{"compound": "wurtzite CuCl", "space_group": "P63mc", "method": "revPBE", "volume [Å³/atom]": 20.9, "measured": "volume = 21.25 Å³/atom (diffraction)"}
{"compound": "bismuth niobium selenide (BiNbSe4)", "space_group": "P-6m2, hexagonal", "method": "PBE+D3(BJ)", "volume [Å³/atom]": 24.0}
{"compound": "wurtzite indium nitride", "method": "PBE", "volume [Å³/atom]": 16.1, "measured": "volume = 15.39 Å³/atom (diffraction)"}
{"compound": "β-GaS", "space_group": "P63/mmc", "method": "LDA", "volume [Å³/atom]": 20.8, "measured": "volume = 21.57 Å³/atom (diffraction)"}
{"compound": "Fe-Co-Ni compound Fe8Co7Ni", "space_group": "P4/mmm, tetragonal", "system": "+2% biaxial strain in the (001) plane", "method": "MACE-MPA-0 (machine-learned potential)", "volume [Å³/atom]": 11.9}
{"compound": "yttrium hafnium carbide (YHfC4)", "space_group": "Pmmm, orthorhombic", "system": "-1% biaxial strain in the (001) plane", "method": "PET-OMat-S (machine-learned potential)", "volume [Å³/atom]": 10.3}
{"compound": "bismuth bromide", "space_group": "P6_322, hexagonal", "system": "-3% biaxial strain in the (0001) plane", "method": "r2SCAN+D3(BJ)", "volume [Å³/atom]": 32.6, "measured": "unstrained BiBr3 (C2/m): volume = 36.37 Å³/atom (diffraction)"}
{"compound": "rock-salt aluminum phosphide", "method": "r2SCAN", "volume [Å³/atom]": 16.1}
{"compound": "tin lead silicide (SnPbSi6)", "space_group": "R3m, rhombohedral", "system": "-0.5% biaxial strain in the (0001) plane", "method": "PET-MAD-S 1.6 (machine-learned potential)", "volume [Å³/atom]": 23.8}
{"compound": "calcium cadmium germanide (CaCdGe)", "space_group": "P-62m, hexagonal", "method": "PBE+D3(BJ)", "volume [Å³/atom]": 22.7}
{"compound": "TiSiC2", "space_group": "P6_3mc, hexagonal", "system": "-3% biaxial strain in the (0001) plane", "method": "PET-MAD-S 1.6 (machine-learned potential)", "volume [Å³/atom]": 11.3}
{"compound": "ordered Ga0.75Al0.25Sb0.75As0.25", "space_group": "R3m, rhombohedral", "method": "PBEsol", "volume [Å³/atom]": 27.3}